First-principles data

## CuAu-type Ga<sub>0.5</sub>In<sub>0.5</sub>P, P = 1.5 GPa
r2SCAN+rVV10 results
theoretical energy band gap: 1.4 eV
observed: Ga0.5In0.5P (alloy, F-43m) at ambient pressure: band gap 1.9 eV (298 K, direct, random alloy (disordered Ga/In))

## Sn<sub>3</sub>S<sub>2</sub>Se<sub>4</sub> (P-3m1), ordered P-3m1 structure with 17% unlike-atom pairs
SevenNet-0 (machine-learned potential) results
remark: doubtful: it includes the strain energy of another functional's geometry
relative energy vs. P3m1 ordering: -0.437 meV per atom

## ordered HgS<sub>0.5</sub>Se<sub>0.5</sub> (P3m1)
PET-OMat-S (machine-learned potential) results
formation energy from the elements: -0.2 eV/atom

## In<sub>2</sub>Ga<sub>3</sub>AlSb<sub>6</sub> (P3m1)
DFT (PBEsol) results
formation energy from the elements: -0.1 eV/atom

## PbSi<sub>9</sub> (I-4)
PET-OMAD-S (machine-learned potential) results
average volume per atom: 21 Å³/atom

## BiTe (Fm-3m), (110) in-plane biaxial strain of +1%
GFN1-xTB (tight binding) results
average volume per atom: 31 Å³/atom
observed: unstrained BiTe (Fm-3m): volume 33.85 Å³/atom (diffraction)

## TiC<sub>3</sub>O<sub>8</sub> (C2/m)
DFT (PBE) results
remark: doubtful: the gap is so narrow that the bands may be inverted
electron effective mass: 0.71 m₀

## HfTi3Si3Ge (Pm)
DFT (PBEsol) results
formation energy from the elements: -0.8 eV/atom

## Bi<sub>2</sub>RuFeO<sub>6</sub> (Pmm2)
DFT-LDA results
remark: doubtful
net magnetic moment μ: 0.3 μB per atom

## BaSrHfTiO<sub>6</sub> (Cm), +1% [001] uniaxial strain
DFT (PBE) results
remark: doubtful
directionally averaged hole effective mass (harmonic mean): 1.391 m₀

## NaY<sub>2</sub>CuS<sub>4</sub> (Cmcm), +0.75% [001] uniaxial strain
PBE0 results
theoretical energy band gap: 2.5 eV

## NaLiCu<sub>2</sub>Se<sub>2</sub> (Immm), (001) in-plane biaxial strain of +2%
DFT (PBEsol) results
energy relative to the unstrained structure: 1.881 meV per atom
average in-plane normal stress (+ tensile, − compressive): 0.593 GPa

## Hf2WMo3N6 (P3m1), +1.6% uniaxial strain along [0001], other dimensions held
r2SCAN meta-GGA results
mean distance to the closest neighbouring atom: 2.218 Å
shortest W–neighbor distance in the first coordination shell: 2.204 Å
longest W bond length in the first coordination shell: 2.213 Å

## B2 CoFe, P = 7.5 GPa
PET-OMat-S (machine-learned potential) results
average volume per atom: 11 Å³/atom
observed: CoFe (Pm-3m) at ambient pressure: volume 11.66 Å³/atom (diffraction)

## HfTi3Se6S2, sheet, on the lattice of HfSn3Se6S2
DFT (PBE) results
theoretical energy band gap: 0.3 eV

## Ga2PAs (Cmm2), -1% uniaxial strain along [100]
HSE06@PBE results
theoretical lowest direct band-gap energy E<sub>dir</sub>: 1.961 eV
observed: GaP0.5As0.5 (alloy, F-43m): smallest direct gap 2.04 eV (polycrystal, 1e+17 carriers per cm³, 300 K, electroreflectance)

## SrAl<sub>2</sub>HfO<sub>6</sub> (Imm2), -3% [100] uniaxial strain
HSE06@PBE results
theoretical lowest direct band-gap energy E<sub>dir</sub>: 5.975 eV

## LaLuSi<sub>2</sub>O<sub>7</sub> (C2)
vdW-DF-cx results
remark: doubtful: it includes the strain energy of another functional's geometry
formation energy from the elements: -3.3 eV/atom

## LaGa6 (Pm-3m)
WC results
remark: without LO-TO splitting
highest Γ-point phonon frequency: 399 cm^-1

## rock-salt VC (Fm-3m)
DFT (PBEsol) results
lattice parameter a: 4.129 Å
crystal density: 5.940 g/cc
mean distance to the closest neighbouring atom: 2.065 Å
shortest C–neighbor distance in the first coordination shell: 2.065 Å
longest C bond length in the first coordination shell: 2.065 Å
observed: a = 4.16 Å, density 5.8 g/cm³ (NaCl type, X-ray density)

## L12 Pt3Fe (Pm-3m)
r2SCAN meta-GGA results
remark: not the ground state
net magnetic moment μ: 1.2 μB per atom
observed: Pt3Fe (disordered, Fm-3m): saturation moment per atom 1 μB (disordered by plastic deformation, 24.9 at.% Fe)

## ordered Zr<sub>0.25</sub>Ti<sub>0.75</sub>O<sub>2</sub> (P-4m2), (001) in-plane biaxial strain of -2.4%
PET-MAD-S 1.6+D3(BJ) (machine-learned potential) results
average volume per atom: 12 Å³/atom

## SnMoTe<sub>4</sub> (P2<sub>1</sub>/m), P = 4 GPa
r2SCAN+rVV10 results
electronic DOS in a window of about ±0.4 eV centered on the Fermi energy: 0.398 states/eV per atom

## MnPdNi<sub>6</sub> (P4/mmm)
DFT (PBE) results
formation energy from the elements: 0.0 eV/atom